First-principles data

Compound & Symmetry & System & Method & Remark & Result & experiment \\
\hline
HfAuIn & F$\bar{4}$3m & biaxial ε$_∥$ = -1%, (001) plane & PET-OMat-S (machine-learned potential) & - & cell volume per atom 22 Å³/atom & - \\
ScPtGa & P$\bar{6}$m2 & - & HSEsol+SOC & - & lowest q = 0 optical phonon frequency ν$_{opt}$ (minus sign if imaginary) 108.9 1/cm & - \\
K2SiH6 & Fm-3m & - & mBEEF & - & ΔH$_f$ -0.3 eV/atom & - \\
Cs₂SeSO₅ & P1 & - & GGA-PBEsol & - & ε(0) 6 & - \\
KNa$_2$TlBrCl$_3$ & Pm & +3% equibiaxial strain in (001), other strain components zero & HSE06 hybrid DFT & - & calculated energy gap 4.6 eV & - \\
Ag2Al2Se2TeS & P1 & at 6 GPa & CAM-B3LYP & - & calculated smallest direct gap 5.143 eV & - \\
Mo$_2$Ru$_4$CuAl & R$\bar{3}$m & - & vdW-DF-cx & - & D(E) averaged from about 0.2 eV below to about 0.2 eV above E$_F$ 0.288 states/eV per atom & - \\
rock salt scandium monosulfide & - & under uniaxial strain of +2.4% in the [110] direction & TPSS & - & D(E) averaged from about 0.2 eV below to about 0.2 eV above E$_F$ 0.519 states/eV per atom; average v$_F$ 7.282 10⁵ m/s & - \\
Ta3HfW2 & P4/mmm & - & HSE12 & - & bulk elastic modulus 203 GPa & - \\
Rb3BrI2 & P-3m1 & - & N12 & - & hole conductivity effective mass (directional harmonic mean) 1.531 m_e; VRH shear modulus G 5.33 GPa; Hill-averaged Young's modulus 13.52 GPa; C11 16.30 GPa; C12 5.40 GPa & - \\
In$_2$OTe$_2$ & I4$_1$md & - & r2SCAN meta-GGA & - & cell volume per atom 40 Å³/atom & - \\
Cs$_4$AuCuAs$_2$ & C2/m & +1.5% uniaxial deformation along [100], cell otherwise fixed & r2SCAN meta-GGA & - & ⟨d$_{NN}$⟩ 3.026 Å; minimum distance from As to its nearest neighbors 2.330 Å; maximum first-shell As–neighbour separation r$_{max}$ 2.510 Å & - \\
TaPt & P4/nmm & - & EAM (force field) & doubtful: it relaxed to a cell whose proportions differ from the given one's by over 8% & bulk elastic modulus 191 GPa & - \\
Pd$_6$Au$_2$CdAg$_3$ & I4mm & - & SevenNet-0 (machine-learned potential) & - & VRH shear modulus G 24.97 GPa; Hill-averaged Young's modulus 70.25 GPa; C11 148.2 GPa; C12 101.8 GPa; C13 123.3 GPa; C33 142.7 GPa & - \\
CdTlF$_6$ & R$\bar{3}$ & - & DFT-LDA & doubtful: it includes the strain energy of another functional's geometry & ΔH$_f$ -1.8 eV/atom & - \\
L12 Pt$_3$Al & - & biaxial ε$_∥$ = +1.6%, (110) plane & GGA-PBEsol & - & lowest q = 0 optical phonon frequency ν$_{opt}$ (minus sign if imaginary) 88.29 1/cm & - \\
Sn$_2$Sc$_2$Te$_5$ & P$\bar{3}$m1 & - & r2SCAN+rVV10 & - & ΔH$_f$ -0.9 eV/atom & - \\
ZrO$_2$ (zirconia) & Pnma & - & TASK & - & calculated smallest direct gap 5.305 eV & ZrO2 (monoclinic, P21/c): smallest direct gap = 5.3 eV (electron energy loss spectroscopy) \\
CuTl3Sb2Te2 & P-4m2 & - & SOGGA & - & D(E) averaged from about 0.2 eV below to about 0.2 eV above E$_F$ 0.148 states/eV per atom & - \\
bcc SeF6 & Im-3m & - & HSE06+D3 & doubtful: two programs disagree under rev-vdW-DF2 & lattice parameter a 6.041 Å & a = 5.99 Å (cubic, 193 K) \\
AgAlO2 & P63/mmc & +2.25% uniaxial strain along [1-100], other dimensions held & r2SCAN meta-GGA & - & strain-induced change in total energy 4.974 meV/atom; longitudinal stress in uniaxial tension (+) or compression (−) 6.652 GPa & - \\
BaSrAg2P2 & P-3m1 & -3.6% biaxial strain in the (0001) plane & r2SCAN meta-GGA & - & calculated energy gap 0.0 eV & - \\
thortveitite (scandium disilicate) & - & +1% uniaxial deformation along [001], cell otherwise fixed & mTASK & - & calculated smallest direct gap 6.281 eV & - \\
Ba$_2$LaNbO$_6$ & C2/m & - & SevenNet-0 (machine-learned potential) & - & ΔH$_f$ -3.0 eV/atom & - \\